Calculated properties

Task: estimate the vdW-DF2 result for rock-salt tin monophosphide in Fm-3m, No. 225 (-3% uniaxial strain parallel to [001]) (remark: doubtful).
Answer: elastic strain energy 7.234 meV atom⁻¹

Task: estimate the PBE result for nickel monosulfide in P6₃/mmc, No. 194.
Answer: density of states within about 0.4 eV of the Fermi energy 1.018 states/eV per atom

Task: estimate the PBEsol result for Ni2AsSb in P-6m2 (at 2 GPa).
Answer: density of states within about 0.2 eV of the Fermi energy 0.504 states/eV per atom and average Fermi velocity 5.947 10⁵ m/s

Q: What does PBE give for KYZn₆P₅ in I4mm, No. 107?
A: The volume is 19.5 Å3/atom.

Task: estimate the LDA result for LiCu2P2 in I4/mmm (+2.4% uniaxial strain along [001]).
Answer: volume 13.7 Å3/atom
In the lab, unstrained LiCu2P2 (I4/mmm) shows a volume of 14.43 Å³/atom (diffraction).

Q: What does PET-OMAD-S (machine-learned potential) give for Ge₂As₂STe₄ in Cm, No. 8 (remark: without LO-TO splitting)?
A: The highest Γ-point phonon frequency is 255 cm^-1.

Task: estimate the LAK result for MgGdNi₄ in F-43m, No. 216 (remark: doubtful: the average over energy may be far from the value at the Fermi level itself, and can even change the other way).
Answer: density of states within about 0.2 eV of the Fermi energy 0.611 states/eV per atom

Q: What does WC give for CsHgBr₃ in Pm-3m, No. 221 (-3% uniaxial strain parallel to [111])?
A: The volume is 33.8 Å3/atom.
Experiment gives unstrained CsHgBr3 (Pm-3m) a volume of 38.42 Å³/atom (diffraction).

Task: estimate the MACE-MPA-0+D3(BJ) (machine-learned potential) result for InAl₂As₃ in C222, No. 21.
Answer: compression modulus 76 GPa

Task: estimate the LDA result for FeCo₃ in C2/m, No. 12.
Answer: net magnetic moment μ 1.77 μB/atom

Task: estimate the rigid-ion Morse (force field) result for Ba₂TiSnO₆ in Fm-3m, No. 225 ((001) in-plane biaxial strain of +2.4%).
Answer: volume 13.7 Å3/atom

Q: What does HSE06@PBE give for sodium tetrahydroborate in Cmcm, No. 63?
A: The calculated min. direct gap is 7.849 eV.

Q: What does HSE06@PBE give for 2H-tin(IV) sulfide?
A: The calculated min. direct gap is 2.545 eV.
When it is measured, the smallest direct gap is 2.88 eV (CdI2 type, single crystal, forbidden direct transitions, optical absorption).

Task: estimate the PET-OMat-S (machine-learned potential) result for VWGe₄ in Pmc2₁, No. 26 (remark: without LO-TO splitting).
Answer: highest Γ-point phonon frequency 323 cm^-1

Q: What does PBEsol give for TiWPtCu in P4mm, No. 99?
A: The calculated density is 14.09 g/cm³, the mean nearest-neighbour (NN) spacing is 2.615 Å, the unit-cell edge length a is 3.162 Å, the lattice parameter c is 5.781 Å and the mean distance between the platinum site and the 14 closest atoms is 2.828 Å.

Task: estimate the rev-vdW-DF2 result for h-boron nitride in P6₃/mmc, No. 194 (-2% uniaxial strain parallel to [1-100]).
Answer: elastic strain energy 9.736 meV atom⁻¹ and uniaxial normal stress (compression negative) -17.31 GPa